First-principles data

We ran GGA-PBEsol on Pb3SnSTeSe2 (Pmm2) and found that its min. optical phonon freq. at Γ (imag. as negative) is 26.10 cm⁻¹. We ran PBEsol+DMFT on Zr6MnFe2Rh3 (Cmmm) and found that its largest local d moment surviving at long times in the paramagnet is 0.698 μ_B, its largest equal-time local magnetic moment of any d shell is 1.857 μ_B and its effective mass enhancement is 1.607. When TiCo2Si2 (I4/mmm) is calculated with vdW-DF3-opt2, the DOS within ~0.2 eV of E_F is 0.551 states/eV per atom. We ran vdW-DF2 on Li5Br4F (R-3m) and found that its calculated bandgap is 4.22 eV. When AlHfTi6 (P-6m2) (+0.5% biaxial strain parallel to (0001)) is calculated with PET-OMat-S (machine-learned potential), the ΔE vs. the undeformed cell is 0.391 meV/atom and the mean in-plane normal stress in the tension-positive convention is 0.714 GPa. We ran HSE on Cr4TaTi (F-43m) (+2% biaxial strain parallel to (110)) and found that its DOS within ~0.2 eV of E_F is 0.411 states/eV per atom, its ΔE vs. the undeformed cell is 11.17 meV/atom and its mean in-plane normal stress in the tension-positive convention is 6.786 GPa. When CaCdTe2 (P4/mmm) is calculated with r²SCAN, the volume is 30.5 A^3/atom. We ran r²SCAN on Rb2AcYSe4 (P2/m) and found that its volume is 33.7 A^3/atom. When Al6P3As2Sb (P-4m2) is calculated with r²SCAN, the min. optical phonon freq. at Γ (imag. as negative) is 62.92 cm⁻¹, the mean κ_lat (T = 300 K) is 37.79 W/m·K, the κ_L perpendicular to c at 300 K is 45.45 W/m·K, the κ_L,c(300 K) is 22.46 W/m·K and the average κ_L at 300 K (isotopically pure) is 38.16 W/m·K. We ran HSE on NbAg3S4 (P-43m) and found that its calculated bandgap is 2.60 eV. We ran r²SCAN on BiLi2SbS4 (P2/m) and found that its electron effective mass m* is 0.30 m₀. When Cr2CSn (P63/mmc) is calculated with SevenNet-0 (machine-learned potential), the B_0 is 157 GPa. We ran GGA-PBEsol on Ni3Cu2 (R-3m) (at 8 GPa) and found that its min. optical phonon freq. at Γ (imag. as negative) is 85.21 cm⁻¹. We ran AM05 on ZnRb2H4 (I4/mmm) and found that its electron effective mass m* is 0.33 m₀. When BaHfSb2O8 (P-3m1) is calculated with TASK, the electron effective mass m* is 0.52 m₀. We ran DFT-LDA on LaYGaSi (Amm2) and found that its DOS within ~0.2 eV of E_F is 0.801 states/eV per atom and its Fermi velocity averaged over the Fermi surface is 2.593 10⁵ m/s. We ran WC on MgCdB4 (Pmmm) and found that its DOS within ~0.4 eV of E_F is 0.213 states/eV per atom. When Zr2HfS2Se4 (P3m1) (P = 1.5 GPa) is calculated with HISS, the calculated bandgap is 1.21 eV. When Zn4Cd4S7Se (P3m1) is calculated with HSE, the calculated bandgap is 1.75 eV. We ran GGA-PBEsol on Al2CO (P-4m2) and found that its reciprocal of the direction-averaged inverse hole effective mass is 0.690 m₀, its modulus of rigidity (Hill average) is 92.28 GPa, its modulus of elasticity (Hill average) is 231.1 GPa, its elastic tensor component C11 is 325.7 GPa and its elastic tensor component C12 is 80.49 GPa. When CdSr2PSb (Cmc2_1) is calculated with PET-OMat-S (machine-learned potential), the formation energy per atom is -0.87 eV atom⁻¹. We ran r²SCAN on MnInAl2 (I4/mmm) and found that its density is 5.441 g/cm^3, its average nearest-neighbor distance ⟨d_NN⟩ is 2.833 angstrom, its lattice parameter a is 4.007 angstrom, its c-axis lattice parameter is 8.506 angstrom and its mean In-site bond distance (CN = 12) is 2.892 angstrom. When RhLiF4 (Cmmm) (+2.4% [010] uniaxial strain, lateral dimensions fixed) is calculated with GGA-PBEsol, the min. optical phonon freq. at Γ (imag. as negative) is 62.44 cm⁻¹. We ran r2SCAN-L on YLa2MgN (P4/mmm) and found that its formation energy per atom is -0.33 eV atom⁻¹. We ran HSE on Ga2Cu2Se3S (C2) (P = 4 GPa) and found that its calculated bandgap is 1.79 eV. In the lab, CuGaS0.5Se1.5 (alloy, I-42d) at ambient pressure shows a band gap of 1.87 eV (experimental value quoted from Samanta). We ran WC on BaGeSb (P-6m2) (cell parameters taken from BaGeAs) (remark: doubtful) and found that its Fermi velocity averaged over the Fermi surface is 6.716 10⁵ m/s. When PbSrLi2As2 (P-3m1) (cell parameters taken from Li2SrPbSb2) is calculated with TASK, the energy at which optical absorption first reaches 10 per micrometre is 1.794 eV, the reflectance (589 nm) is 45.18 %, the refractive index at 589 nm is 4.772, the optical extinction coefficient at a wavelength of 589 nm is 1.227, the refractive index at 193 nm is 1.322 and the optical extinction coefficient at a wavelength of 193 nm is 1.341. We ran HSE06+D3 on GeS2 (Ibam) (on the lattice of SiS2) and found that its min. optical phonon freq. at Γ (imag. as negative) is 73.89 cm⁻¹. We ran HSE on RbRhTe2 (R-3m) and found that its formation energy per atom is -0.80 eV atom⁻¹. When In2LiAgSe4 (I-4) (cell parameters taken from NaLiIn2Se4) is calculated with GGA-PBEsol (remark: doubtful), the average ε_∞ is 7.822 and the n_avg (long-wavelength limit, mean over directions) is 2.797. When Zn4Mg2S5Se (P3m1) is calculated with r²SCAN (remark: without LO-TO splitting), the highest-frequency Γ mode without LO–TO splitting is 413 cm⁻¹. When CuGe2Te3 (Imm2) is calculated with GGA-PBEsol, the min. optical phonon freq. at Γ (imag. as negative) is 60.76 cm⁻¹.